Calculated properties

[TPSS] Sr2GaVO6 (Fm-3m, no. 225): direction-averaged hole mass m_h (harmonic mean) = 1.102 m₀
[PBEsol] TaNb2Co3 (P4/mmm), no spin: average volume per atom = 13.6 Å3/atom
[rev-vdW-DF2] BiBr3 (P6_322, no. 182), (0001)-plane biaxial strain: -3%: CBM effective mass = 0.57 m₀
[PBEsol] HfSnC2O8 (I-4m2, no. 119), pressure: 1.5 GPa: CBM effective mass = 0.84 m₀
[GFN1-xTB (tight binding)] ordered Ga0.5Al0.5P (P3m1, no. 156): average volume per atom = 21.9 Å3/atom
[vdW-DF-cx] 1T-PtSe2 (P-3m1), +2% biaxial strain in the (0001) plane, other dimensions held: lowest optical phonon frequency at Γ (imaginary shown as negative) = 156.5 cm^-1
[PBEsol] ordered Ge0.5Si0.5O2 (Cmmm, no. 65): direction-averaged optical dielectric constant = 3.886, n_avg (long-wavelength limit, mean over directions) = 1.971
[PBE] Ga2B3N3P2 (Cm, no. 8), pressure: 10 GPa: a-axis lattice constant = 9.716 Å, lattice constant b = 3.054 Å, unit-cell edge length c = 7.488 Å, crystallographic density D_x = 4.602 g/cm³, ⟨d_NN⟩ = 1.707 Å, shortest N–X distance (X in the first shell) = 1.508 Å
[PBEsol] CuO (P42/mnm): average volume per atom = 11.6 Å3/atom; vs experiment: CuO (C2/c): volume 10.13 Å³/atom (diffraction)
[PBE+D3(BJ)] ordered Hf0.5Zr0.5S2 (P2/m, no. 10) (remark: without LO-TO splitting): highest Γ-point phonon frequency = 327 cm^-1
[vdW-DF-C09] MgSnGe2O7 (C2): heat of formation = -1.92 eV per atom
[EAM (force field)] dhcp Al, initial space group P63/mmc: bulk modulus B_0 = 72 GPa; vs experiment: Al (Fm-3m): bulk modulus 75 GPa (293 K)